Calculated properties

compound; space group; system; functional; formation energy from the elements [eV/atom]; expt.
Cu(OH)F; Pc; -; r2SCAN+rVV10; -1.31; -
VWN2; P63/mmc; -; r2SCAN; -0.89; -
Fe2CrO4; P-4m2; -; r2SCAN+U; -1.90; -
SrLuCuSe3; Cmcm; -; r2SCAN; -1.75; -
CsLiFeS2; C2/m; -; r2SCAN; -1.17; -
SmAu2Ge2; I4/mmm; -; PBEsol; -0.57; -
K3AlSb2; Ibam; -; PBE; -0.45; -
NaLaTiReO6; P21; -; r2SCAN; -2.77; -
CoMnS2; Pmc21; -; r2SCAN+rVV10; -0.77; -
CdFeO3; Cm; -; r2SCAN; -1.34; -
ordered GaSe0.75S0.25; P3m1; -; r2SCAN; -0.71; -
TmIr2; Fd-3m; -; PBE; -0.82; -
Cr5B3; I4/mcm; -; PBE; -0.42; formation enthalpy -248.9 kJ/mol (tetragonal, 298 K)
CsH; I41/amd; no spin; r2SCAN+rVV10; -0.19; CsH (Fm-3m): formation enthalpy -54.2 kJ/mol (at 298 K, from a table of recommended values)
Ti2WB2P2; P63/mmc; no spin; r2SCAN; -0.95; -
KSbTeO6; Imma; -; r2SCAN; -1.50; -
Cr3Ga; Pm-3n; -; PBE; -0.04; formation enthalpy -47.2 kJ/mol (powder, 298 K, direct synthesis calorimetry)
LuScF6; Fm-3m; -; r2SCAN0; -4.43; -
Ni4O5; I4/m; -; r2SCAN+U; -1.00; -
KCuMnF6; C2/c; -; r2SCAN; -2.58; -
VNi2; Fd-3m; -; r2SCAN; -0.09; -
Na6VI8; Fm-3m; -; r2SCAN+rVV10; -1.33; -
MgFeO3; R3; -; r2SCAN; -2.03; -
ordered LiBr0.25Cl0.75; R-3; -; PBE; -1.74; -